First-principles data

LDA (VWN) run on Mo₂Re (space group Fmmm), under biaxial strain of +1% in the (001) plane finished: electronic density of states near the Fermi level (within about 0.2 eV) = 0.893 states/eV per atom, average vF = 6.482 10⁵ m/s
GGA-PBEsol run on AlGa₂InSe₆ (space group R3), (0001) in-plane biaxial strain of +1.6%, no out-of-plane cell relaxation finished: elastic strain energy = 5.950 meV per atom, half-trace of the in-plane stress tensor (compression negative) = 2.628 GPa
r²SCAN run on lautite (AsCuS) (space group Pnma) finished: heat of formation = -0.25 eV atom⁻¹ [measured: formation enthalpy = -64.3 kJ/mol (at 298 K, by electromotive force measurements)]
optB88-vdW run on Cl₃CsSr (space group Cm), [100] axis strained by +1.5%, remaining dimensions unchanged (remark: doubtful) finished: theoretical min. direct gap = 5.147 eV
LDA run on MnNiSSe (space group Pmc2₁), +1% strain applied along the [100] axis finished: magnetic moment per atom = 0.76 μB/atom
GGA-PBE run on AlGaNP (space group Pm) (remark: doubtful: it includes the strain energy of another functional's geometry) finished: heat of formation = -0.39 eV atom⁻¹
GGA-PBE run on Ru4Pb3Si (space group R3) finished: lowest optical phonon frequency at Γ (imaginary shown as negative) = 57.72 1/cm
HSE06 run on GeS₂, isolated sheet finished: ionization potential (IP) = 6.44 eV
GGA-PBEsol run on wurtzite GaP (space group P63mc) finished: directionally averaged hole effective mass (harmonic mean) = 0.258 mₑ, G_VRH = 52.50 GPa, E_Hill = 130.4 GPa, C11 = 161.3 GPa, C12 = 53.31 GPa [measured: GaP (F-43m): shear modulus = 56.5 GPa, Young's modulus = 142 GPa; GaP (phase not stated): hole mass = 0.6 m_e (4 K)]
GGA-PBEsol run on AsIn₂Sb (space group P3m1) (remark: without LO-TO splitting) finished: ω_max(Γ) = 205 1/cm
GGA-PBE run on AsGa₂N (space group C2/m) finished: electronic density of states near the Fermi level (within about 0.2 eV) = 0.117 states/eV per atom
GGA-PBE run on Ga₂NP (space group R3m) finished: heat of formation = -0.18 eV atom⁻¹
GGA-PBE run on Sr2TiSnO6 (space group Pmm2) finished: heat of formation = -2.66 eV atom⁻¹
LDA run on Ba2AsSbS6 (space group Fm-3m) finished: heat of formation = -1.00 eV atom⁻¹
GFN1-xTB (tight binding) run on h-BN (space group P63/mmc), +2% biaxial strain in the (0001) plane, other dimensions held finished: electron effective mass = 0.73 mₑ
PET-MAD-S 1.6 (machine-learned potential) run on In₄PSb₃ (space group Pmm2) finished: heat of formation = -0.24 eV atom⁻¹
LDA run on CrS₂ (space group Fd3̄m), AFM stacking of FM (001) layers finished: magnetic moment per atom = 0.00 μB/atom
GGA-PBE run on Co₅Fe₈Pd₃ (space group Cmm2) finished: volume per atom = 12.5 A^3/atom
HSE06@PBE run on kalsilite (KAlSiO4) (space group P63), -3% biaxial strain in the (11-20) plane, other dimensions held finished: theoretical band-gap energy = 6.42 eV
PBE+D3(BJ) run on SSe₇W₄ (space group Cm), -1.5% strain applied along the [100] axis finished: elastic strain energy = 1.051 meV per atom, uniaxial tensile stress (negative in compression) = -1.110 GPa
PBE0 run on K₅P₃Sr₂ (space group Fmmm) finished: theoretical band-gap energy = 1.67 eV
PBE+D3(BJ) run on N₂SiZn (space group R3m), at a pressure of 9 GPa finished: volume per atom = 10.1 A^3/atom
GGA-PBEsol run on YTlBr4 (space group Cmmm), +2.25% uniaxial strain along [001] finished: volume per atom = 37.9 A^3/atom
SevenNet-l3i5+D3(BJ) (machine-learned potential) run on F₅Li₂OTa (space group P3₁) finished: C44 = 40.56 GPa, ν_VRH = 0.233, longitudinal acoustic velocity (polycrystalline average) = 4.512 km/s, S-wave velocity of the polycrystalline material = 2.663 km/s, ΘD (elastic) = 395.1 K
GGA-PBE run on Ge₃Ti₂V₃ (space group P6₃/mcm), in the Hf₃Ti₂Ge₃ lattice finished: magnetic moment per atom = 0.34 μB/atom
WC run on GdInN₂ (space group R3̄m) finished: largest on-site spin moment = 6.900 μ_B
GGA-PBEsol run on Al₂AsO₈P (space group I4̄), under biaxial strain of +1.2% in the (001) plane finished: lattice strain Δd/d0 of the (001) planes = -0.708 %
r2SCAN+rVV10 run on FeLi₂O₃ (space group Cmc2₁) finished: largest on-site spin moment = 3.054 μ_B
GGA-PBE run on MoO₆W (space group P4mm), under biaxial strain of -0.8% in the (001) plane finished: volume per atom = 14.4 A^3/atom
r²SCAN run on Br₂O₁₁Te₆ (space group Cmcm), [001], [010] shear strain component = +4.5% finished: directionally averaged hole effective mass (harmonic mean) = 1.188 mₑ, elastic strain energy = 2.575 meV per atom, τ_shear = 1.069 GPa
GGA-PBE run on B₆Co₃Tm₂ (space group Cmmm) finished: heat of formation = -0.57 eV atom⁻¹
GGA-PBEsol run on LiSbTe₂ (space group P3̄m1) (remark: without LO-TO splitting) finished: ω_max(Γ) = 252 1/cm